Calculated properties

Q: What does AM05 give for KYCdN$_2$ (P-4m2)?
A: The calculated E$_{gap}$ is 0.25 eV.

Q: What does r2SCAN+D3(BJ) give for MoVS$_2$Te$_2$ (P3m1) (+1.5% uniaxial strain along [1-100])?
A: The calculated E$_{gap}$ is 0.00 eV.

Q: What does DFT (PBE) give for ZrMoO$_4$ (P2$_1$) (+4.5% uniaxial strain along [001])?
A: The calculated E$_{gap}$ is 0.00 eV.

Measurements on ZnSe (cubic, F-43m) find a band gap of 2.8 eV.
Q: What does DFT (PBEsol) give for ZnSe (P6$_2$22)?
A: The calculated E$_{gap}$ is 0.63 eV.

Task: estimate the DFT-LDA result for Rb2SeCl3I3 (R3m) (at 6 GPa).
Answer: calculated E$_{gap}$ 0.50 eV

Task: estimate the GW (G0W0@PBE) result for Al3PAs2 (P3m1) (+4.5% shear strain between [11-20] and [0001]).
Answer: calculated E$_{gap}$ 1.80 eV

Task: estimate the r2SCAN+D3(BJ) result for Li$_2$PbNP (P4/mmm) (on the lattice of Li2PbNAs).
Answer: calculated E$_{gap}$ 0.00 eV

Measurements on LaAlO3 (perovskite, R-3c) find a band gap of 5.6 eV.
Task: estimate the revPBE+D3 result for cubic LaAlO3 (Pm-3m).
Answer: calculated E$_{gap}$ 3.59 eV

Experiment gives WSSe (P3m1) an optical gap of 1.9 eV (film, 1 layer, 0 K, photoluminescence).
Q: What does GW (G0W0@PBEsol) give for 2H-WSSe (+1.8% shear strain between [0001] and [11-20])?
A: The calculated E$_{gap}$ is 1.13 eV.

As measured, HfSe2 (P-3m1) has a band gap of 1.13 eV (1T octahedral layered).
Q: What does hybrid DFT (HSE06) give for CdI2-type HfSe$_2$?
A: The calculated E$_{gap}$ is 0.91 eV.

In the lab, Cd0.5Zn0.5S0.5Se0.5 (wurtzite, P63mc) shows a band gap of 2.43 eV (film, 300 K, optical transmission).
Task: estimate the HSE06@PBE result for CdZnSSe (R3m).
Answer: calculated E$_{gap}$ 1.53 eV

As measured, unstrained CdF2 (Fm-3m) has a band gap of 8.0 eV (approximate).
Q: What does PBE0@PBE give for fluorite CdF$_2$ (-1% biaxial strain in the (111) plane)?
A: The calculated E$_{gap}$ is 5.74 eV.

When unstrained BN (h-BN, P63/mmc) is measured, the band gap is 6.1 eV.
Task: estimate the GFN1-xTB (tight binding) result for wurtzite BN (-1.6% biaxial strain in the (11-20) plane).
Answer: calculated E$_{gap}$ 9.65 eV

Task: estimate the optB88-vdW result for Bi$_2$Sb$_2$S$_3$Se$_3$ (R3m) (at 3 GPa).
Answer: calculated E$_{gap}$ 0.21 eV

Experimentally, Ga2Te5 (I4/m) has a smallest direct gap of 1.36 eV (film, optical absorption corrected for scattering).
Task: estimate the hybrid DFT (HSE06) result for Ga$_2$Te$_5$ (I4/m).
Answer: calculated E$_{gap}$ 1.35 eV

Task: estimate the HSE06@PBE result for SnSi$_2$Ge$_3$ (Cc).
Answer: calculated E$_{gap}$ 0.91 eV

Q: What does B3PW91 give for K$_2$Te (Fm-3m) (+6.75% shear strain between [001] and [110])?
A: The calculated E$_{gap}$ is 3.52 eV.

Task: estimate the HSE06@PBE result for Cd$_3$ZnS$_2$Se$_2$ (Pm) (+2.4% biaxial strain in the (001) plane).
Answer: calculated E$_{gap}$ 1.65 eV

Q: What does DFT-LDA give for PtNi$_3$Ge$_2$Si$_2$ (Pm)?
A: The calculated E$_{gap}$ is 0.00 eV.

Q: What does AM05 give for NiCu$_2$ (Fm-3m)?
A: The calculated E$_{gap}$ is 0.00 eV.

Task: estimate the DFT (PBEsol) result for LiTlGe (P6$_3$mc).
Answer: calculated E$_{gap}$ 0.00 eV

Q: What does hybrid DFT (HSE06) give for beta-MoSi$_2$ (P6$_2$22)?
A: The calculated E$_{gap}$ is 0.56 eV.

Q: What does AM05 give for CdMg$_2$ZnO$_4$ (Amm2) (-2.4% biaxial strain in the (001) plane)?
A: The calculated E$_{gap}$ is 1.54 eV.

Task: estimate the HSEsol result for Hf$_2$ZrTiS$_8$ (Pmm2) (at 4.5 GPa).
Answer: calculated E$_{gap}$ 1.07 eV

Task: estimate the DFT (PBE) result for NbTiLaKO6 (F-43m).
Answer: calculated E$_{gap}$ 0.00 eV

Q: What does hybrid DFT (HSE06) give for Zn$_2$SSe (P3m1)?
A: The calculated E$_{gap}$ is 2.75 eV.

Q: What does HSE06+D3(BJ) give for a sheet of Bi2Te3?
A: The calculated E$_{gap}$ is 1.61 eV.

Q: What does PBEsol+U give for HfV3O8 (P2/m)?
A: The calculated E$_{gap}$ is 1.10 eV.

Task: estimate the revPBE result for Fe$_3$Ni$_3$C$_2$ (C2) (-4.5% uniaxial strain along [001]).
Answer: calculated E$_{gap}$ 0.00 eV

Task: estimate the MS2 result for L12 TaIr3 (Pm-3m).
Answer: calculated E$_{gap}$ 0.00 eV

Task: estimate the HSE03 result for In$_3$Ga$_2$AlP$_6$ (Cm).
Answer: calculated E$_{gap}$ 1.78 eV

Task: estimate the r2SCAN0 result for GeHf2O6 (C2).
Answer: calculated E$_{gap}$ 6.79 eV